DFT results

## ordered Ru2Ge0.5Sn0.5 [P-6]
PBE results
volume: 16 Å^3/atom

## PtSSe [P3m1], P3m1 chemical order, 38% hetero-pairs
rev-vdW-DF2 results
near-Fermi-level density of states (DOS, window half-width ≈ 0.4 eV): 0.203 states/eV per atom

## lanthanum tantalate [Pmn21]
LDA results
computed direct band gap: 4.065 eV

## Ru2Si [Pnma], ε_biax = -1% in the (100) plane
PET-OMat-S (machine-learned potential) results
volume: 13 Å^3/atom

## HfSc3 [P-6m2]
RPBE results
computed E_g: 0.0 eV

## Mo6SbS8 [R-3]
PBE results
E_f: -0.7 eV/atom

## hexagonal gallium nitride, ε_biax = +1.5% in the (0001) plane
GFN1-xTB (tight binding) results
volume: 13 Å^3/atom
lab value: unstrained GaN (P63mc): volume = 11.52 Å³/atom (diffraction)

## Au4Cu5Sn3 [P3m1]
PBEsol results
volume: 16 Å^3/atom

## rock salt rubidium bromide
PBE+D3 results
volume: 43 Å^3/atom
lab value: volume = 40.65 Å³/atom (diffraction)

## BaMgVO4 [I4mm]
PBEsol results
net magnetization: 0.1 μ_B/atom

## Pb2NbSnO6 [I4/m]
r2SCAN results
volume: 14 Å^3/atom

## Sc2Y2Al3N7 [Cm]
PET-OMAD-S (machine-learned potential) results
volume: 11 Å^3/atom

## NiFe [Pmmm]
PBEsol results
net magnetization: 1.6 μ_B/atom
lab value: NiFe (alloy, Fm-3m): saturation moment per atom = 1.64 μB (magnetic induction)

## cubic lead titanate [Pm-3m]
revTPSS results
directionally averaged hole effective mass (harmonic mean): 0.412 m_0

## Fe7NiB4 [Amm2]
PBE results
net magnetization: 1.1 μ_B/atom

## AlB2 [P6/mmm]
CHGNet 0.3.0 (machine-learned potential) results
remark: without LO-TO splitting
highest optical phonon frequency at Γ: 745 cm-1
lab value: highest zone-centre phonon = 980 cm⁻¹ (hexagonal AlB2-type, Raman scattering)